Crystal	Symmetry	Case	Method	Remark	Result	experiment
Cs2SnGeBr6	P4/m	-	r2SCAN	-	calculated smallest direct gap 0.429 eV	Cs2SnGeBr6 (alloy, Pm-3m): band gap = 1.9 eV (diffuse reflectance)
Ga₃NPAs	P3m1, trigonal	-	HSE06	-	calculated band gap 0.00 eV	-
hexagonal yttrium sesquioxide	P3̄m1, trigonal	-	optB88-vdW	-	calculated band gap 4.14 eV	Y2O3 (Ia-3): band gap = 5.6 eV (approximate)
Ga2Al2PSb3	Pm	+2.25% biaxial strain in the (001) plane, other dimensions held	PBEsol	-	lowest optical phonon at the zone centre (negative if imaginary) 46.75 cm⁻¹	-
KAlF4	I-4m2	on the lattice of KGaF4	r2SCAN	-	mean electron effective mass 0.58 electron masses	-
ordered W₀.₂₅Mo₀.₇₅N	C2/m, monoclinic	-	PET-OMAD-S (machine-learned potential)	without LO-TO splitting	highest zone-center phonon frequency 629 cm⁻¹	-
L12 MnPt3	Pm-3m	-	r2SCAN+rVV10	-	net magnetic moment 1.16 μB per atom	saturation moment per atom = 1.01 μB
ordered Mg₀.₅Cd₀.₅S	P3m1, trigonal	-	PBE	-	calculated smallest direct gap 1.916 eV	-
ordered Hf₀.₂₅Ti₀.₇₅Si	Pm, monoclinic	-	vdW-DF-cx	-	volume 15.4 Å³ per atom	-
rock-salt InN	Fm-3m	-	PBEsol	-	volume 12.6 Å³ per atom	InN (P63mc): volume = 15.39 Å³/atom (diffraction)
ordered Hf₀.₇₅Zr₀.₂₅O₂	Pmm2, orthorhombic	pressurized to 6 GPa	LDA	-	calculated smallest direct gap 4.442 eV	-
Li₂SbNbO₆	R3, rhombohedral	-	PBEsol	-	density 5.168 g/cm³; mean distance to the nearest neighbour 1.963 Å; lattice constant a 5.138 Å; lattice constant c 13.69 Å; mean distance from the Sb site to its 6 nearest neighbours 1.991 Å	-
HfMoSi	Pnma, orthorhombic	-	PBEsol	-	longest distance from Hf to its first shell of neighbours 3.052 Å	-
KRbY₂Cd₂As₄	Cm, monoclinic	(001) plane strained biaxially by +3%	PBEsol	-	lattice constant a 15.42 Å; lattice constant b 4.250 Å; lattice constant c 8.336 Å; density 5.026 g/cm³; mean distance to the nearest neighbour 2.878 Å; shortest distance from Rb to its first shell of neighbours 3.318 Å	-
AuFeOTe	Cmme, orthorhombic	-	PBE	-	density 8.515 g/cm³; mean distance to the nearest neighbour 2.429 Å; lattice constant a 5.581 Å; lattice constant b 5.666 Å; lattice constant c 9.778 Å; mean distance from the Te site to its 13 nearest neighbours 3.333 Å	-
AgIn	Pm3̄m, cubic	-	r2SCAN	-	volume 20.7 Å³ per atom	-
ordered Mg₀.₂₅Hg₀.₇₅Se	Pm, monoclinic	-	MACE-MPA-0 (machine-learned potential)	-	volume 30.0 Å³ per atom	-
SnGe₃SeTe₃	Cm, monoclinic	(001) plane strained biaxially by +2%	LDA	-	mean electron effective mass 0.19 electron masses	-
CdZn₃S₂Se₂	R3m, rhombohedral	-	r2SCAN	-	lattice constant a 3.987 Å; lattice constant c 39.29 Å; density 4.886 g/cm³; mean distance to the nearest neighbour 2.394 Å; shortest distance from S to its first shell of neighbours 2.326 Å; longest distance from S to its first shell of neighbours 2.505 Å	-
Fe₂AsCl	-	2D sheet	PBE	doubtful	work function 5.22 eV	-
InAlO₃	R3̄c, rhombohedral	-	SevenNet-l3i5 (machine-learned potential)	-	lowest optical phonon at the zone centre (negative if imaginary) -150.9 cm⁻¹	-
GaAl5P6	Cm	-0.8% uniaxial strain along [010]	SevenNet-0 (machine-learned potential)	-	energy relative to the unstrained cell 0.377 meV/atom; uniaxial stress, positive in tension -0.700 GPa	-
Nb₃ZrO₈	I4̄2m, tetragonal	-	PBEsol	-	lattice constant a 5.011 Å; lattice constant c 10.12 Å; density 6.509 g/cm³	-
SnMoS₄	P6̄m2, hexagonal	+1.5% (0001) biaxial strain, out-of-plane dimension fixed	PET-MAD-S 1.6+D3(BJ) (machine-learned potential)	-	energy relative to the unstrained cell 7.018 meV/atom; mean in-plane stress, positive in tension 3.630 GPa	-